Computed values

compound  space group  functional  largest spin moment on one atom [μB]  measured
FeBr3  R-3  rev-vdW-DF2  3.567  ordered moment = 4.9 μB (single crystal, for Fe, 4.8 K, single-crystal neutron diffraction)